Benchmark for Ba3GaSe4Cl (Pnma)

Volume
- calculated, r²SCAN+rVV10: 30.38 Å³/atom
- experiment: 30.33 Å³/atom (153 K, diffraction)